AgInGeS₄ (space group I4̄)
functional: r2SCAN+rVV10
square root of the per-axis mean-square displacement (MSD) of Ag at 0 K: 0.054 Å
square root of the per-axis mean-square displacement (MSD) of In at 0 K: 0.043 Å
square root of the per-axis mean-square displacement (MSD) of Ge at 0 K: 0.044 Å
square root of the per-axis mean-square displacement (MSD) of S at 0 K: 0.056 Å

LiMnO₄ (space group Cmcm)
functional: DFT (r2SCAN)
specific heat cv at 298 K: 0.849 kJ/(kg K)

ordered Mg₀.₅Zn₀.₅Se (space group Pmn2₁)
functional: r2SCAN+rVV10 and r2SCAN
Froehlich coupling parameter of the electron polaron: 0.546
electron polaron binding energy Ep: 20 meV
effective mass of the electron polaron: 0.19 m₀
αh: 1.26
polaron binding energy for holes: 46 meV
averaged LO-phonon energy ELO: 36 meV

Mn₃Ni₂₀P₆ (space group Fm3̄m)
functional: DFT (r2SCAN)
vibrational free energy F_vib at T = 50 K: 42 meV per atom
vibrational free energy F_vib at T = 100 K: 39 meV per atom
vibrational free energy F_vib at T = 200 K: 25 meV per atom
vibrational free energy F_vib at T = 298 K: 1 meV per atom
vibrational free energy F_vib at T = 600 K: -114 meV per atom
vibrational free energy F_vib at T = 1000 K: -324 meV per atom

olivine-type MgAl₂S₄, electrons
functional: r2SCAN+SOC
maximum PF/τ at 300 K: 7.2 ×10¹⁰ W/(m K² s)
maximum PF/τ at 600 K: 18 ×10¹⁰ W/(m K² s)
maximum PF/τ at 900 K: 31 ×10¹⁰ W/(m K² s)

cubic NaClO₃, holes
functional: r2SCAN+SOC
remark: The holes are so heavy that they may hop rather than move in bands, which the calculation assumes
S (300 K, doping 1e+18 cm⁻³): 815 uV/K
S (300 K, doping 1e+19 cm⁻³): 616 uV/K
S (300 K, doping 1e+20 cm⁻³): 418 uV/K
S (300 K, doping 1e+21 cm⁻³): 217 uV/K

scheelite-type NaIO4 (space group I41/a)
functional: DFT (r2SCAN)
remark: without LO-TO splitting
highest Γ-point phonon frequency: 849 cm⁻¹
observed: highest zone-centre phonon 847.3 cm⁻¹ (powder, 293 K, Raman)

La4N2Se3 (space group C2/c)
functional: r2SCAN+rVV10 and r2SCAN
position of the strongest infrared absorption band: 322 cm⁻¹
IR intensity of the most intense mode: 2272 km/mol
ΣI_IR: 8940 km/mol
highest longitudinal-optic (LO) polar mode frequency: 532 cm⁻¹

Rb₂S₂ (space group P6̄2m)
functional: r2SCAN+rVV10
mean onsite force constant of the rubidium atoms: 35 N/m
mean onsite force constant of the sulfur atoms: 98 N/m

SrZn₂F₆ (space group C2/m)
functional: DFT (r2SCAN)
highest longitudinal-optic (LO) polar mode frequency: 487 cm⁻¹

La₃O₄Br (space group Cmcm), T = 600 K
functional: DFT (r2SCAN)
median free path of the heat carriers: 4.5 nm
median speed of heat-carrying phonons: 2.0 km s⁻¹
median lifetime of heat-carrying phonons: 2.7 ps

Sr2Ag(PO4)2 (space group C2/m)
functional: r2SCAN and HSE06
clamped-ion dielectric permittivity ε(∞): 3.06
ionic contribution to the dielectric constant: 4.45
optical index n: 1.75
linear birefringence: 0.290
normal-incidence reflectance below the band gap: 0.074
optical polarizability: 18.8 Å³ per formula unit

Y₅ScN₆ (space group C2/m)
functional: DFT (r2SCAN)
remark: without LO-TO splitting
highest Γ-point phonon frequency: 586 cm⁻¹

LaIrGe (space group I4₁md)
functional: DFT (r2SCAN)
EPC constant λ: 0.37
partial λ of the lowest three phonon branches relative to λ_tot: 36 %
Tc: 0.00 K
superconducting critical temperature Tc (anisotropic calculation): 0.00 K
γ (with electron-phonon mass enhancement): 3.0 mJ/(K² mol of formula units)
total DOS at the Fermi level (both spins): 0.31 per eV per atom
observed: superconducting temperature 1.64 K (tI12 (LaPtSi))

K2Mg(CO3)2·4H2O (space group P21/c), electrons
functional: HSE06+SOC
S (300 K, doping 1e+18 cm⁻³): -426 uV/K
S (300 K, doping 1e+19 cm⁻³): -234 uV/K
S (300 K, doping 1e+20 cm⁻³): -80 uV/K

Sr₃Te₂S (space group P3̄m1)
functional: r2SCAN+rVV10
average vibrational frequency of the strontium atoms: 111 cm⁻¹
average vibrational frequency of the tellurium atoms: 94 cm⁻¹
average vibrational frequency of the sulfur atoms: 176 cm⁻¹